dolomite-type SrSn(BO3)2 (R-3): calculated and measured properties

Volume
- calculated, SevenNet-l3i5 (machine-learned potential): 12.33 Å³/atom
- calculated, MACE-MPA-0 (machine-learned potential): 12.35 Å³/atom
- calculated, PW91: 12.31 Å³/atom
- calculated, r2SCANh: 11.84 Å³/atom
- calculated, PBE: 12.31 Å³/atom
- calculated, PBEsol: 11.92 Å³/atom
- calculated, r2SCAN+rVV10: 11.79 Å³/atom
- calculated, PET-MAD-S 1.6 (machine-learned potential): 11.9 Å³/atom
- calculated, SevenNet-0 (machine-learned potential): 12.3 Å³/atom
- calculated, HSE06: 11.92 Å³/atom
- calculated, r2SCAN: 11.92 Å³/atom
- calculated, PET-OMAD-S (machine-learned potential): 11.88 Å³/atom
- calculated, r2SCAN+U: 11.92 Å³/atom
- calculated, LAK: 12.07 Å³/atom
- experiment: 11.82 Å³/atom (diffraction)

Lattice constant a
- calculated, PBE: 5 Å
- calculated, r2SCAN: 4.951 Å
- calculated, PBEsol: 4.956 Å
- experiment: 4.941 Å (diffraction)

Lattice constant c
- calculated, r2SCAN: 16.84 Å
- calculated, PBEsol: 16.81 Å
- calculated, PBE: 17.11 Å
- experiment: 16.768 Å (diffraction)